Simulation summary

At the HSE06 level, Hf2Ge [I4/mcm] (-1% uniaxial strain along [110]) shows a theoretical bandgap of 0.0 eV. Experiment gives unstrained Hf2Ge (I4/mcm) a band gap of 0 eV (metallic, no gap).
At the HSE06 level, In2S3 [R-3c] (+1.5% shear strain between [0001] and [1-100]) shows a theoretical bandgap of 1.4 eV. As measured, unstrained In2S3 (I41/amd) has a band gap of 2.1 eV.
At the DD-PBE0 level, ordered NaBr0.5Cl0.5 [Cmmm] shows a theoretical bandgap of 8.2 eV.
According to vdW-DF3-opt1, titanium orthosilicate [Cmmm] (10 GPa) has a theoretical bandgap of 1.1 eV.
According to WC, RbKBaSrCl6 [R3] has a theoretical bandgap of 5.4 eV.
At the HSE06 level, ditantalum pentoxide [Cmmm] (applied [100]–[010] shear of +1.2%) shows a theoretical bandgap of 3.6 eV. Experiment gives unstrained Ta2O5 (phase not stated) a band gap of 3.85 eV (crystalline).
At the r²SCAN+SOC level, Ba2La2O5 [C2/m] (cell parameters taken from Ba2Y2O5) shows a theoretical bandgap of 3.0 eV.
At the HSE06 level, MnRuCoAl [F-43m] shows a theoretical bandgap of 0.0 eV.
According to HISS+SOC, ordered Mg0.5Zn1.5Cu [P6/mmm] has a theoretical bandgap of 0.0 eV.
According to DD-r²SCANH, Ga3Al2PAs4 [R3m] has a theoretical bandgap of 2.0 eV.
According to HSE06, SrAs2O6 [C2/m] (cell parameters taken from SrV2O6) has a theoretical bandgap of 3.6 eV.
According to HSE06, Rb3ClI2 [P-3m1] has a theoretical bandgap of 4.8 eV.
According to WC, TaAu [Cmme] (5 GPa) has a theoretical bandgap of 0.0 eV.
At the HSE06 level, monoclinic Ba2BiTaO6 (under uniaxial strain of -2% in the [001] direction) shows a theoretical bandgap of 3.5 eV. As measured, Ba2BiTaO6 (R-3) has a band gap of 3.2 eV (film, 40 nm, optical absorption).
According to HSE06, CsCd4As3 [P4/mmm] has a theoretical bandgap of 0.8 eV.
At the HLE17 level, InAl2P3 [Imm2] (2 GPa) shows a theoretical bandgap of 2.5 eV.